When Pt2FeNi2Si2 [C2/m] (spins parallel) is calculated with PBEsol, the atomic volume is 12.3 A^3/atom.
We ran rigid-ion Morse (force field) on ScZn₃AlO₆ [R3m, #160] ((112̄0) in-plane biaxial strain of -0.75%) and found that its atomic volume is 10.9 A^3/atom.
We ran PBEsol on Li2AlH5 [P4/mmm] and found that its atomic volume is 9.9 A^3/atom.
We ran GFN1-xTB (tight binding) on AuRh7 [Fm-3m] and found that its atomic volume is 14.7 A^3/atom.
We ran r²SCAN on LaIrZn [P-62m] and found that its atomic volume is 20.8 A^3/atom.
We ran PET-OMat-S (machine-learned potential) on ErB₂C [Pmma, #51] and found that its atomic volume is 10.9 A^3/atom.
When Rb2Na3Br5 [C2/m] is calculated with PET-MAD-S 1.6+D3(BJ) (machine-learned potential), the atomic volume is 31.6 A^3/atom.
We ran N12 on Pd₆CdSb [P4/mmm, #123] and found that its atomic volume is 15.8 A^3/atom.
We ran PBEsol on HfPtNi4 [F-43m] and found that its atomic volume is 12.3 A^3/atom.
We ran r²SCAN on Na2IrF6 [P-31m] (at 7.5 GPa) (remark: doubtful: the run may have ended in a false, metastable or unconverged electronic or spin state) and found that its atomic volume is 11.7 A^3/atom.
When In₅Al₃As₄Sb₄ [R3m, #160] is calculated with PET-OMAD-S (machine-learned potential), the atomic volume is 29.2 A^3/atom.
We ran rVV10 on P₄SO₆ [P2₁/c, #14] (at a pressure of 3 GPa) and found that its atomic volume is 14.1 A^3/atom.
When NaHgF3 [R3c] is calculated with BLYP+U, the atomic volume is 16.2 A^3/atom.
When Hg₃Pb₂S₂Te₃ [Cm, #8] is calculated with MACE-MPA-0 (machine-learned potential), the atomic volume is 35.6 A^3/atom.
We ran MACE-MPA-0 (machine-learned potential) on V₃Cr₄ [R3̄, #148] and found that its atomic volume is 12.4 A^3/atom.
When Sn4SSeTe2 [Cmmm] is calculated with r²SCAN, the atomic volume is 29.4 A^3/atom.
We ran r²SCAN+D3(BJ)-ATM on Na₂H₁₁PO₈ [Pmn2₁, #31] (ε_[100] = +1.5%, uniaxial) and found that its atomic volume is 9.3 A^3/atom. In the lab, unstrained Na2H11PO8 (Pmn21) shows a volume of 9.72 Å³/atom (diffraction).
We ran HSE06+D3 on indium sesquitelluride [Cmc2₁, #36] and found that its atomic volume is 34.2 A^3/atom. In experiments on In2Te3 (F-43m), the volume is 35.18 Å³/atom (diffraction).
We ran SevenNet-0 (machine-learned potential) on Pb₃SeSI₂ [Cm, #8] and found that its atomic volume is 37.5 A^3/atom.
When HfSnSe₄ [C2/m, #12] is calculated with rev-vdW-DF2, the atomic volume is 26.2 A^3/atom.
When Zr₄Pd₄Cu₄Ga₂AlIn [I4̄2m, #121] is calculated with PET-OMAD-S (machine-learned potential), the atomic volume is 15.8 A^3/atom.
When Pb₄Ga₄GeS₁₂ [P4̄2₁c, #114] ((001) in-plane biaxial strain of +1.2%) is calculated with PBEsol, the atomic volume is 23.3 A^3/atom. As measured, unstrained Pb4Ga4GeS12 (P-421c) has a volume of 23.43 Å³/atom (293 K, diffraction).
We ran PET-OMat-S (machine-learned potential) on Ti₃Nb₂C₄ [C2/m, #12] ((010) in-plane biaxial strain of -3.6%) and found that its atomic volume is 11.2 A^3/atom.
We ran rVV10 on C10H8Cl2CuI2N2 [P-1] and found that its atomic volume is 13.4 A^3/atom. When it is measured, the volume is 13.66 Å³/atom (120 K, diffraction).